* tantalum diselenide, sheet: SCAN work function φ 5.52 eV
* Mg₃Zn₃S₂Se₄ in No. 31, 2 + 2 superlattice: PET-OMat-S (machine-learned potential) K0 53 GPa
* ZrTiBr₂, sheet: r2SCAN (remark: doubtful) work function φ 4.16 eV
* LiAg in R-3m, 1 + 1 superlattice: r²SCAN+D4 cell volume per atom 15.9 Å³ per atom [observed: LiAg (Pm-3m): volume 15.90 Å³/atom (diffraction)]
* tungsten disulfide, sheet, two layers, turned 180°, S over a hollow: HSE06 valence band maximum below the vacuum level 5.81 eV
* MoSeTe, sheet: PBE+SOC (remark: doubtful) CBM depth below vacuum 4.13 eV
* ZrTiSiGe in No. 6, 1 + 1 superlattice: PBE ρ_calc 5.864 g/cc, mean nearest-neighbor separation 2.595 Å, a-axis length 5.245 Å, lattice parameter b 3.785 Å, lattice constant c 6.840 Å, β (conventional cell) 90.05 deg
* CsSc₂CAs in No. 99: PBE (remark: doubtful: it includes the strain energy of another functional's geometry) enthalpy of formation -0.47 eV atom⁻¹
* CuAu-ordered AlGaN2 in P-4m2, 1 + 1 superlattice: PBE hole conductivity effective mass (directional harmonic mean) 0.484 m0
* BiSbSe₂Te, sheet, two layers, parallel, Se over Se: HSEsol calculated band gap 1.11 eV
* tin disulfide, sheet, two layers, parallel, S over S: SevenNet-0+D3(BJ) (machine-learned potential) interlayer binding energy Eb of the two sheets 0.156 J/m²
* Hf₂NbWO₈ in No. 1, 1 + 1 superlattice: PBE ρ_calc 9.389 g/cc, mean nearest-neighbor separation 2.074 Å, a-axis length 5.066 Å, lattice parameter b 5.073 Å, lattice constant c 5.358 Å, mean separation ⟨d⟩ between tungsten and its 7 closest neighbors 2.104 Å
* M'-yttrium tantalate: PBEsol cell volume per atom 12.1 Å³ per atom [observed: volume 12.22 Å³/atom (diffraction)]
* InSn in No. 129, 2 + 2 superlattice: PBE DOS near EF (about ±0.4 eV) 0.466 states/eV per atom, orientationally averaged unscreened plasma frequency 8.512 eV, Drude ħω_p (ab-plane component) 8.716 eV, intraband plasma frequency ωp (E ∥ c) 8.089 eV, orientation-averaged ρλ product 9.146 10⁻¹⁶ Ω m², basal-plane resistivity scaling figure of merit (ρ0λ) 8.734 10⁻¹⁶ Ω m²
* CsLuSeS in No. 10, 1 + 1 superlattice: r2SCAN hole conductivity effective mass (directional harmonic mean) 0.474 m0
* titanium diselenide, sheet, two layers, parallel, Se over a deeper Se: SCAN calculated band gap 0.00 eV
* InGaSe₂, sheet: HSEsol calculated min. direct gap 2.502 eV
* WMoSe₂S₂ in No. 187, 4 + 4 superlattice: GFN1-xTB (tight binding) (remark: doubtful) CBM effective mass 0.96 m0
* Au₂AgIn in No. 25: WC calculated band gap 0.00 eV
* tetragonal potassium niobate: PBE (remark: doubtful) CBM effective mass 0.42 m0
* MoTe2, sheet, two layers, turned 180°, Te over Te: r²SCAN+rVV10 CBM depth below vacuum 3.87 eV
* anatase hafnium oxide: LDA cell volume per atom 13.5 Å³ per atom [observed: HfO2 (P21/c): volume 11.53 Å³/atom (diffraction)]
* CdSc₂Se₄, sheet, two layers, parallel, Se over a deeper Se: PBE+D3(BJ) interlayer binding energy Eb of the two sheets 0.285 J/m²
* HfZrV₂Si₂Ge₂ in No. 25, 2 + 2 superlattice: PBEsol cell volume per atom 15.9 Å³ per atom
* WRuIr2 in Pmm2: PBEsol calculated band gap 0.00 eV
* Li₂CuHgSb₂ in No. 156, 4 + 4 superlattice: PBEsol ρ_calc 7.075 g/cc, mean nearest-neighbor separation 2.731 Å, a-axis length 4.431 Å, lattice constant c 28.80 Å, mean separation ⟨d⟩ between mercury and its 7 closest neighbors 2.821 Å, mean separation ⟨d⟩ between copper and its 7 closest neighbors 2.690 Å
* Cd₃ZnS₂TeSe in No. 6, 3 + 3 superlattice: PBE mean separation ⟨d⟩ between selenium and its 4 closest neighbors 2.644 Å, mean separation ⟨d⟩ between tellurium and its 4 closest neighbors 2.765 Å
* In3GaTe2Se2 in P3m1: r2SCAN (remark: doubtful: it includes the strain energy of another functional's geometry) enthalpy of formation -0.52 eV atom⁻¹
* Cd₄TeSSe₂ in No. 156, 1 + 1 superlattice: r²SCAN+rVV10 (remark: doubtful: it includes the strain energy of another functional's geometry) enthalpy of formation -0.66 eV atom⁻¹
* Zn4SSeTe2 in P4mm: LDA (remark: doubtful: it relaxed to a cell whose proportions differ from the given one's by over 8%) cell volume per atom 20.0 Å³ per atom
* Na₂TaNbO₆ in No. 146: MACE-MPA-0 (machine-learned potential) K0 111 GPa
* MoWSi₂C₄ in No. 156, 2 + 2 superlattice: r2SCAN (remark: doubtful: it includes the strain energy of another functional's geometry) enthalpy of formation 0.24 eV atom⁻¹